Simulation summary

| formula | symmetry | case | method | remark | heat of formation [eV/atom] | expt. |
|---|---|---|---|---|---|---|
| hafnium copper germanide HfCuGe | P6$_3$/mmc | - | PET-OMat-S (machine-learned potential) | - | -0.44 | - |
| Ca2HgGe | Fm-3m | - | LDA | - | -0.69 | - |
| NaKCs$_2$OAt$_2$ | Immm | - | PBEsol | - | -1.31 | - |
| Cd$_4$K$_2$Cs$_2$As$_3$P | Cm | - | PBEsol | - | -0.37 | - |
| ruthenium nickel germanide RuNi$_3$Ge$_2$ | P4mm | - | LDA | - | -0.25 | - |
| Si4S7O | P1 | - | LDA | doubtful: it includes the strain energy of another functional's geometry | -0.94 | - |
| PdRb$_2$F$_3$Br | Amm2 | - | r²SCAN | - | -2.15 | - |
| SrMg2AsP | P3m1 | 3 + 3 superlattice | PBEsol+D3 | - | -1.03 | - |
| ZrScSi$_2$Sb$_2$ | P4mm | - | r²SCAN+SOC | - | -0.56 | - |
| B1 strontia | - | - | RPA@r²SCAN | - | -3.03 | formation enthalpy = -592 kJ/mol (NaCl type, 298 K) |
| lead cadmium tin sulfide Pb$_2$CdSn$_2$S$_5$ | R$\bar{3}$m | - | r²SCAN+rVV10 | - | -0.63 | - |
| BaCaIn2AsP | C2/m | - | r²SCAN | - | -0.83 | - |
| Mg$_5$Ni intermetallic | P4/mmm | - | MS-B86bl | - | -0.02 | - |
| magnesium cadmium zinc oxide Mg$_2$CdZnO$_4$ | R$\bar{3}$m | - | LDA | - | -2.43 | - |
| sodium thallium bromide Na$_2$Tl$_3$Br$_5$ | C2/m | - | GAM | - | -1.24 | - |
| CaSrNI | P$\bar{6}$m2 | - | PET-OMat-S (machine-learned potential) | - | -1.20 | - |
| lead zinc tin telluride Pb$_2$ZnSnTe$_4$ | P4mm | - | PET-OMat-S (machine-learned potential) | - | -0.28 | - |
| AcOH | R-3m | - | HSE06 | - | -2.25 | - |
| In3Ga3As4P2 | P3m1 | - | PET-MAD-S 1.6 (machine-learned potential) | - | -0.39 | - |
| Ta$_2$W$_2$Ru intermetallic | I4/mmm | - | HSE06 | - | -0.30 | - |
| HgPb$_4$S$_3$Se$_2$ | I4mm | - | PBEsol | - | -0.44 | - |
| Mg$_3$Ti$_3$In$_2$ intermetallic | Amm2 | - | BEEF-vdW | doubtful: it includes the strain energy of another functional's geometry | 0.00 | - |
| cesium telluride CsTe | Pbam | - | WC | doubtful: it includes the strain energy of another functional's geometry | -0.86 | - |
| LaZn intermetallic | Imma | - | AM05 | - | -0.25 | LaZn (Pm-3m): formation enthalpy = -60 kJ/mol (give or take 0.053, at 298 K, by solution calorimetry in tin) |
| NbHfSi$_2$C$_4$ | P3m1 | - | MACE-MPA-0 (machine-learned potential) | - | -0.05 | - |
| AlGeTe3 | P-31m | - | LDA | - | -0.22 | - |
| SnNi$_4$SiO$_8$ | F$\bar{4}$3m | - | LDA | doubtful: it includes the strain energy of another functional's geometry | -1.41 | - |
| barium aluminum molybdenum oxide Ba$_3$Al$_2$MoO$_9$ | P$\bar{3}$m1 | - | PBEsol | - | -2.83 | - |
| bismuth selenide bromide | P2$_1$/m | - | vdW-DF3-opt2 | - | -0.68 | - |
| indium palladium bismuth antimonide In$_4$Pd$_4$BiSb$_3$ | P$\bar{4}$3m | - | AM05 | - | -0.36 | - |
| AlBNP | Pmc21 | - | PBEsol | - | -0.63 | - |
| MgYIr$_2$Ga$_2$ intermetallic | P$\bar{3}$m1 | - | HSE06 | - | -0.77 | - |